Within r2SCAN-L, Ta₂Mo₂C₃ [C2/m, No. 12] is found to have an electronic density of states near the Fermi level (within about 0.2 eV) of 0.414 states/eV per atom.

Within GAM, IrY₃Mg₃Si₂ [P6̄2m, No. 189] is found to have a ΔHf of -0.33 eV/atom.

BaCaCu4Si4N2 [Cmmm] was studied in DFT (LDA), where its V/N equals 15.1 Å^3/atom.

Within DFT-r2SCAN, dizirconium carbide [P3̄1m, No. 162] is found to have a min. optical phonon freq. at Γ (imag. as negative) of 70.23 1/cm.

Within DFT-r2SCAN, InYN₂ [Pmn2₁, No. 31] (remark: doubtful) is found to have a hole conductivity effective mass (directional harmonic mean) of 1.392 m₀.

ZrTiTa4Mo6 [C2/m] (at 7.5 GPa) was studied in PET-OMat-S (machine-learned potential), where its V/N equals 16.4 Å^3/atom.

Within MN15-L, Ga₂InN₂As [P3m1, No. 156] (+3.6% (101̄0) biaxial strain) is found to have an electronic density of states near the Fermi level (within about 0.2 eV) of 0.093 states/eV per atom.

AlGaNP [P3m1, No. 156] (uniaxial strain ∥ [112̄0]: -2.25%) was studied in SOGGA11 (remark: without LO-TO splitting), where its ω_max(Γ) equals 707 1/cm.

ordered Mg₀.₅Hg₀.₅S [P3m1, No. 156] was studied in PET-OMAD-S (machine-learned potential) (remark: without LO-TO splitting), where its ω_max(Γ) equals 347 1/cm.

ordered In₀.₈Al₀.₂N [I4̄m2, No. 119] was studied in DFT-HSE06, where its calculated Eg (direct) equals 1.072 eV and its hole conductivity effective mass (directional harmonic mean) equals 0.274 m₀.

HfTiCAs [P6₃mc, No. 186] was studied in HSE12+SOC, where its electronic density of states near the Fermi level (within about 0.2 eV) equals 0.420 states/eV per atom.

ordered Na₀.₅Li₀.₅GaSe₂ [I4̄, No. 82] was studied in TASK, where its hole conductivity effective mass (directional harmonic mean) equals 0.688 m₀.

Within DFT (LDA), Heusler GaMnCo₂ [Fm3̄m, No. 225] (uniaxial strain ∥ [110]: +0.8%) is found to have a calculated band gap Eg of 0.00 eV. When unstrained GaMnCo2 (L2_1 full Heusler, Fm-3m) is measured, the band gap is 0 eV (metallic, no gap).

Within DFT-PBEsol, CuPdScGe₂ [I4̄m2, No. 119] (-3.6% (001) biaxial strain) is found to have an electronic density of states near the Fermi level (within about 0.2 eV) of 0.393 states/eV per atom, an E_strain of 21.44 meV atom⁻¹ and a half-trace of the in-plane stress tensor (compression negative) of -6.097 GPa.

Within PBE0, NaNCO [R3m, No. 160] is found to have a V/N of 14.5 Å^3/atom. Measurements on NaNCO (R3m) find a volume of 13.93 Å³/atom (diffraction).

V2Cu5Pd [C222] was studied in MACE-MPA-0 (machine-learned potential) (remark: not the ground state), where its incompressibility equals 137 GPa.